GGA-PBEsol predicts that cubic CuIn2 (space group Fm-3m) (at 20 GPa, started as I4/mmm) has a volume of 17.1 Å³/atom.
mBJ predicts that monoclinic AlLuO8Ta2 (space group P2) has a hole mass (harmonic mean over directions) of 2.342 m_e.
rigid-ion Morse (force field) predicts that rhombohedral ordered Mg0.75Zn0.25O (space group R-3m) (+1% uniaxial strain along [11-20]) (remark: without LO-TO splitting) has a top optical phonon of 713 cm-1.
r2SCAN0 gives rhombohedral AlLaO3 (space group R-3c) a computed smallest direct gap of 6.713 eV. Measurements on it find a band gap of 5.6 eV (perovskite).
PET-OMat-S (machine-learned potential) predicts that monoclinic AgCdNaSe4Sn (space group C2) (at 2 GPa) has a volume of 25.9 Å³/atom.
GFN1-xTB (tight binding) gives Ti3NbO8 (space group P2/m) (-3% biaxial strain in the (100) plane) a density of states within about 0.4 eV of the Fermi level of 0.326 states/eV per atom, an energy relative to the unstrained cell of 12.62 meV/atom and a mean in-plane stress, positive in tension of -7.478 GPa.
WC predicts that cubic CoF3K has a net moment of 0.00 μB/atom.
PW91 gives VO2 (space group Fm-3m) a density of states within about 0.2 eV of the Fermi level of 0.621 states/eV per atom, a mean Fermi velocity of 1.520 10⁵ m/s, a spin polarisation near the Fermi level of 100 % and a largest spin moment on one atom of 1.012 μB.
LDA gives θ-CuGa2 (space group P4/mmm) a volume of 14.7 Å³/atom. As measured, it has a volume of 15.59 Å³/atom (diffraction).
GGA-PBEsol predicts that orthorhombic Co4Fe9Mn3 (space group Pmmm) has a density of states within about 0.4 eV of the Fermi level of 0.979 states/eV per atom, a spin polarisation near the Fermi level of 19.86 % and a largest spin moment on one atom of 2.490 μB.
PBE+D3(BJ) gives trigonal Pt4SSe3Te4 (space group P3m1) (+1% uniaxial strain along [0001]) a volume of 21.5 Å³/atom.
GGA-PBE gives Ni2TlSb (space group Cmc21) a largest spin moment on one atom of 0.000 μB.
PET-OMat-S (machine-learned potential) gives orthorhombic BaBiClO2 (space group Cmcm) (-2% biaxial strain in the (001) plane) a lowest optical phonon at the zone centre (negative if imaginary) of 72.88 cm⁻¹.
LDA gives β-NiZn (space group Pm-3m) a density of states within about 0.4 eV of the Fermi level of 0.495 states/eV per atom.
PBE+D3(BJ) gives trigonal CdMgS4Zn2 (space group P3m1) (+1.5% uniaxial strain along [11-20]) a mean electron mass of 0.18 m_e.
HSE06@PBE predicts that 10H-SZn (space group P6_3mc) (-1.6% biaxial strain in the (10-10) plane) has a computed smallest direct gap of 3.454 eV. Experiment gives unstrained SZn (sphalerite, F-43m) a band gap of 3.6 eV (at Γ).